Computed values

Crystal  Space group  Method  Remark  Result  measured
Cr₃MgTe₆  #162  r2SCAN meta-GGA  -  bulk modulus 50 GPa  -
magnesium iron hexahydride (Mg₂FeH₆)  #225  r2SCAN meta-GGA  -  volume 7.1 Å³ per atom  volume 7.38 Å³/atom (diffraction)
AlCuInTe₄  #51  r2SCAN+rVV10  -  density 5.45 g/cm³; energy above competing phases 59 meV/atom; cohesive energy 3.26 eV/atom; states at Fermi level 0.23 per eV per atom  -
BiSc₂Si₂  #63  the learned potential PET-MAD, at its own relaxed structure and not DFT's  -  volume in a learned potential, at its own relaxed structure 22.75 Å³ per atom; formation energy in a learned potential, at its own relaxed structures -0.568 eV per atom; energy above rivals in a learned potential, at its own relaxed structures 131 meV per atom  -
CuMg₄O₅  #87  r2SCAN+U  -  density 4.29 g/cm³; energy above competing phases 40 meV/atom  -
Mn2HfSe4  Cmmm  r2SCAN meta-GGA  -  computed band gap 1.01 eV  -
F₇SiV  #15  r2SCAN+U  the magnetic order is undecided  largest atomic moment 1.55 μB; magnetisation 0.21 T; lead of parallel spins over the best other order 0.0 meV per magnetic atom  -
RbNiO2  I-42d  r2SCAN meta-GGA  -  formation energy -1.25 eV per atom  -